Sc3Zn in Pm-3m
functional: MACE-MPA-0 (machine-learned potential)
volume per atom: 21.3 Å^3/atom

β-Mn2V2O7 in C2/m, -0.8% isotropic strain within the (001) plane
functional: r2SCAN+rVV10
volume per atom: 12.1 Å^3/atom
observed: unstrained Mn2V2O7 (C2/m): volume = 12.85 Å³/atom (diffraction)

VCrPt6 in P4/mmm
functional: HSE06
volume per atom: 14.9 Å^3/atom

Pt3Ni4Cu in I4/mmm, P = 10 GPa
functional: EAM (force field)
volume per atom: 11.6 Å^3/atom

PdCuO2 in R-3m
functional: r2SCAN
volume per atom: 11.1 Å^3/atom

Cu2CdGeTe4 in P1
functional: r2SCAN
volume per atom: 29.0 Å^3/atom

TaZnAl2 in I-4m2
functional: HSE06
volume per atom: 15.6 Å^3/atom

Sn3O4 in P21/c
functional: r2SCAN+rVV10
volume per atom: 16.1 Å^3/atom